MoCo3Si4 [R3, rhombohedral] | DFT (r2SCAN) | cell length a: 6.377 Å | c: 8.013 Å
indium vanadate-V, niobium dopant on a vanadium site, 1 in every 4 substituted | DFT (r2SCAN) | cell length a: 4.772 Å | unit-cell parameter b: 5.681 Å | c: 4.994 Å | mean dopant–neighbour distance over the 6 closest atoms: 1.992 Å | atomic volume change ΔΩ/Ω0: 2.704 %
AuAgF6 [R-3] | DFT-PBEsol | cell length a: 5.680 Å | c: 14.41 Å [measured: a = 5.284, c = 15.045 Å (299 K, synchrotron powder XRD)]
LaPtGe3 [Fmm2] | DFT (r2SCAN) | cell length a: 6.403 Å | unit-cell parameter b: 6.411 Å | c: 9.880 Å | ρ_calc: 9.039 g/cm³ | average nearest-neighbor distance: 2.638 Å | average nearest-neighbor distance around Ge (CN = 4): 2.598 Å
Rb2KAu3Bi2 [R-3m, rhombohedral] | DFT (r2SCAN) | cell length a: 6.488 Å | c: 22.27 Å
LiNbO3-type zinc metastannate, ruthenium dopant on a tin site, 1 in every 8 substituted | DFT (r2SCAN) | cell length a: 5.258 Å | c: 13.97 Å | mean dopant–neighbour distance over the 6 closest atoms: 2.019 Å | atomic volume change ΔΩ/Ω0: -0.812 %
Na2BaMgP2O8 [P-3, trigonal], antimony dopant on a phosphorus site, x_Sb = 25% | hybrid DFT (HSE06) | cell length a: 5.399 Å | c: 7.129 Å | mean dopant–neighbour distance over the 4 closest atoms: 1.850 Å | atomic volume change ΔΩ/Ω0: 5.393 %
Al7As6Sb [Cm, monoclinic], silicon dopant on an aluminum site (site 5 of 7), 1 in every 21 substituted | DFT (r2SCAN) | cell length a: 13.42 Å | unit-cell parameter b: 4.072 Å | c: 12.14 Å | mean dopant–neighbour distance over the 4 closest atoms: 2.403 Å | atomic volume change ΔΩ/Ω0: -0.648 %
Zr3Ga5 [Cmcm], Na substituting for Zr (9-fold site), 1 in 12 | DFT (r2SCAN) | cell length a: 8.924 Å | unit-cell parameter b: 7.117 Å | c: 8.979 Å | mean dopant–neighbour distance over the 9 closest atoms: 2.868 Å | atomic volume change ΔΩ/Ω0: 0.493 %
InGa2P3 [R3, rhombohedral] | hybrid DFT (HSE06) | cell length a: 6.846 Å | c: 19.54 Å
BaZn2B2O6 [P-1], Al substituting for Zn, 1 in 6 | DFT (r2SCAN) | cell length a: 4.964 Å | unit-cell parameter b: 5.063 Å | c: 6.938 Å | mean dopant–neighbour distance over the 4 closest atoms: 1.756 Å | atomic volume change ΔΩ/Ω0: -0.590 %
MnNb2S6 [C2/m, monoclinic] | r2SCAN+rVV10 (remark: not the ground state) | cell length a: 12.04 Å | unit-cell parameter b: 3.296 Å | c: 9.943 Å | ρ_calc: 4.099 g/cm³ | average nearest-neighbor distance: 2.373 Å | β (conventional cell): 117.2 °
Y2Co3Ge [R-3m, rhombohedral], zirconium dopant on an yttrium site, 1 in every 8 substituted | DFT (r2SCAN) | cell length a: 5.220 Å | c: 11.67 Å | mean dopant–neighbour distance over the 16 closest atoms: 2.961 Å | atomic volume change ΔΩ/Ω0: -1.125 %
Cu2CdSnS2Se2 [Fmm2], Cl substituting for Se, 1 in 8 | DFT (r2SCAN) | cell length a: 7.994 Å | unit-cell parameter b: 7.931 Å | c: 11.49 Å | mean dopant–neighbour distance over the 4 closest atoms: 2.669 Å | atomic volume change ΔΩ/Ω0: -0.268 %
Nb3Au [Pm-3n, cubic], gallium dopant on a gold site, 1 in every 8 substituted | DFT (r2SCAN) | cell length a: 5.212 Å | mean dopant–neighbour distance over the 12 closest atoms: 2.855 Å | atomic volume change ΔΩ/Ω0: -0.315 %
PtTe [R-3m, rhombohedral] | r2SCAN+D3(BJ) | cell length a: 3.962 Å | c: 20.12 Å [measured: a = 3.958, c = 19.819 Å (295 K, powder X-ray diffraction)]
Hf4Cr3C2N5 [R3m, rhombohedral] | DFT-PBEsol | cell length a: 3.136 Å | c: 50.72 Å
TaIrSi [Pnma], Sc substituting for Ta, 1 in 8 | DFT (r2SCAN) | cell length a: 6.399 Å | unit-cell parameter b: 3.811 Å | c: 7.278 Å | mean dopant–neighbour distance over the 15 closest atoms: 2.973 Å | atomic volume change ΔΩ/Ω0: 0.813 %
Ca3Ag2Al9 [C2/m, monoclinic] | DFT (r2SCAN) | cell length a: 13.56 Å | unit-cell parameter b: 9.870 Å | c: 4.431 Å
AgBC4N4 [P-43m], Cl substituting for Ag, 1 in 4 | DFT-PBEsol | cell length a: 5.736 Å | mean dopant–neighbour distance over the 4 closest atoms: 2.479 Å | atomic volume change ΔΩ/Ω0: 2.458 %
CaTiN2 [Pmmn, orthorhombic], selenium dopant on a nitrogen site (6-fold site), 1 in every 16 substituted | DFT (r2SCAN) | cell length a: 3.636 Å | unit-cell parameter b: 3.961 Å | c: 7.680 Å | mean separation between the doped site and its nearest neighbour (NN): 2.388 Å | atomic volume change ΔΩ/Ω0: 3.543 %
CuGa5Te8 [C2, monoclinic], selenium dopant on a tellurium site (site 1 of 4), 1 in every 24 substituted | DFT (r2SCAN) | cell length a: 8.450 Å | unit-cell parameter b: 11.87 Å | c: 8.427 Å | mean dopant–neighbour distance over the 3 closest atoms: 2.517 Å | atomic volume change ΔΩ/Ω0: -0.874 %
Zn3S2Se [P3m1, trigonal], nitrogen dopant on a sulfur site (site 1 of 2), x_N = 12.5% | DFT-PBEsol | cell length a: 3.783 Å | c: 9.401 Å | mean dopant–neighbour distance over the 4 closest atoms: 1.955 Å | atomic volume change ΔΩ/Ω0: -4.282 %
CdHgSe2 [P3m1] | DFT (r2SCAN) | cell length a: 4.357 Å | c: 21.33 Å